Calculated properties

PW91 predicts that AlN (F-43m) (+2% biaxial strain in the (111) plane) has a calculated band-gap energy of 3.18 eV. Measurements on unstrained AlN (zincblende, F-43m) find a band gap of 5.4 eV (indirect).

PBEsol predicts that Ag3CuAu2Sn2 (Amm2) has an average volume per atom of 17.6 Å^3/atom.

PBEsol gives TiCoPt2Al2 (Amm2) a DOS within ~0.2 eV of E_F of 0.760 states/eV per atom and a maximum local spin moment of 0.000 Bohr magnetons.

PET-OMat-S (machine-learned potential) predicts that ScNb3 (P2/m) (-3% uniaxial strain along [100], other dimensions held) has a strain energy E_s of 9.239 meV/atom and a uniaxial tensile stress (negative in compression) of -5.424 GPa.

PBEsol gives CdAgCu (Imma) an average volume per atom of 16.4 Å^3/atom.

r²SCAN+D3(BJ) gives indium monotelluride (R3m) a calculated band-gap energy of 0.74 eV. In the lab, InTe (tetragonal TlSe-type, I4/mcm) shows a band gap of 0.4 eV (77 K, scanning tunnelling spectroscopy).

PBEsol predicts that La4YLuO9 (Cm) (+1% biaxial strain in the (100) plane) has a distance from yttrium to the furthest atom in its first coordination sphere of 2.244 angstrom and an ε_zz (z normal to the (100) plane) of -1.085 %.

PBE predicts that BaZnPF (P4/nmm) has a reciprocal of the direction-averaged inverse hole effective mass of 0.484 mₑ, a Voigt–Reuss–Hill shear modulus of 30.07 GPa, a Young's modulus (Voigt–Reuss–Hill average) of 76.10 GPa, a C11 of 106.4 GPa and a C12 of 26.50 GPa.

rSCAN gives ordered Ga0.5Al0.5P0.5Sb0.5 (R3m) (-1.5% biaxial strain in the (0001) plane) a calculated band-gap energy of 0.00 eV.

PBE+D3(BJ) gives kesterite-type CZTS (+2% biaxial strain in the (001) plane) a strain energy E_s of 3.105 meV/atom and a mean in-plane stress (negative in compression) of 1.443 GPa.

LDA predicts that TaNbO5 (Pmm2) has a calculated band-gap energy of 1.91 eV.

PBE predicts that WSnS4 (P-3m1) (remark: doubtful: it includes the strain energy of another functional's geometry) has a ΔH_f of -0.30 eV per atom.

PBEsol gives TaNb2WO8 (Cmm2) an average volume per atom of 11.5 Å^3/atom.

MACE-MPA-0 (machine-learned potential) gives ordered Ga0.5Al0.5Sb (Pmc21) (+3.6% shear strain between [100] and [010]) (remark: without LO-TO splitting) an ω_max(Γ) of 286 cm⁻¹.

PBE gives PtNi3Si4 (Pm) (on the lattice of PtNi3Ge4) (remark: doubtful: the result may have an error that comes from the set-up or the analysis) an average first-shell bond length around the Si site of 2.535 angstrom.

LDA predicts that CePdSn (F-43m) has a wavenumber of the lowest-lying optical phonon at the Brillouin zone centre (negative if imaginary) of 122.5 cm⁻¹.

PBEsol predicts that YTaAg3Ga3 (P-4m2) (+1% biaxial strain in the (110) plane) (remark: doubtful) has a DOS within ~0.2 eV of E_F of 0.544 states/eV per atom.

PBE predicts that LiAg3O2 (R-3m) has a reciprocal of the direction-averaged inverse hole effective mass of 0.593 mₑ, a Voigt–Reuss–Hill shear modulus of 6.61 GPa, a Young's modulus (Voigt–Reuss–Hill average) of 19.18 GPa, a C11 of 72.28 GPa and a C12 of 61.21 GPa.

PBE gives Co2InNi (Cmmm) a DOS within ~0.2 eV of E_F of 1.508 states/eV per atom, a ⟨v_F⟩ of 1.923 10⁵ m/s, a spin polarization near E_F of -74.69 % and a maximum local spin moment of 1.201 Bohr magnetons.

PBEsol predicts that Ca2Cd2AlAs (P-6) (-1% biaxial strain in the (0001) plane) has a DOS within ~0.4 eV of E_F of 0.278 states/eV per atom, a strain energy E_s of 1.353 meV/atom and a mean in-plane stress (negative in compression) of -0.816 GPa.

PET-OMat-S (machine-learned potential) gives WO2Se (P4/mmm) (remark: without LO-TO splitting) an ω_max(Γ) of 633 cm⁻¹.

PBE gives Mg2Sn2As3 (R3m) (-2% biaxial strain in the (10-10) plane) an ε_zz (z normal to the (10-10) plane) of 1.466 %.

optB88-vdW predicts that 1T-hafnium diselenide (+0.75% shear strain between [11-20] and [0001]) (remark: without LO-TO splitting) has an ω_max(Γ) of 206 cm⁻¹.

PBE+D3(BJ) predicts that B8N6PAs (Pmm2) has a ΔH_f of -0.37 eV per atom.